Simulation summary

RhCoPtAl in Pmmm, spins up-up-down
functional: r2SCAN meta-GGA
remark: doubtful: it relaxed to a cell whose proportions differ from the given one's by over 8%
magnetic moment per atom: 0.23 μB/atom

Mn5Ir in #65
functional: DFT-LDA
remark: doubtful: it includes the strain energy of another functional's geometry
formation energy from the elements: 0.37 eV per atom

CdHg2ZnS4 in Fmm2
functional: r2SCAN meta-GGA
V/N: 24.1 A^3/atom

YBO2Se in #36, +2.4% axial strain along [010] at fixed cross-section
functional: GGA-PBEsol
calculated minimum direct band gap: 2.725 eV

SrGeV2O8 in #147
functional: r2SCAN meta-GGA
unit-cell parameter a: 5.259 Å
unit-cell parameter c: 6.815 Å
calculated density: 3.969 g/cm3
mean nearest-neighbour (NN) spacing: 1.797 Å

L12 CrPd3
functional: RPA@PBEsol
remark: doubtful: it includes the strain energy of another functional's geometry
formation energy from the elements: -0.16 eV per atom

HfTiGe2O8 in #82, +1.6% equibiaxial strain in (001)
functional: PET-MAD-S 1.6 (machine-learned potential)
V/N: 10.1 A^3/atom

HfZrO4 in Cmmm, +1.5% shear strain between [100] and [001]
functional: GGA-PBEsol
calculated minimum direct band gap: 3.607 eV

copper metavanadate in #2
functional: HSE06 hybrid DFT
largest on-site spin moment: 0.733 μB
measured: ordered moment 0.7 μB (triclinic, for Cu, 0 K, powder neutron diffraction with NMR extrapolation)

TaFe4Hg in F-43m
functional: r2SCAN meta-GGA
V/N: 13.8 A^3/atom

LaVMnP2 in #119
functional: PBEsol+DMFT
maximum PM-phase persistent d-shell moment: 1.539 μB
highest instantaneous on-site magnetic moment of the d electrons: 2.422 μB
m*/m_band: 2.382

SnI3 in #148
functional: optPBE-vdW
calculated electronic band gap: 1.36 eV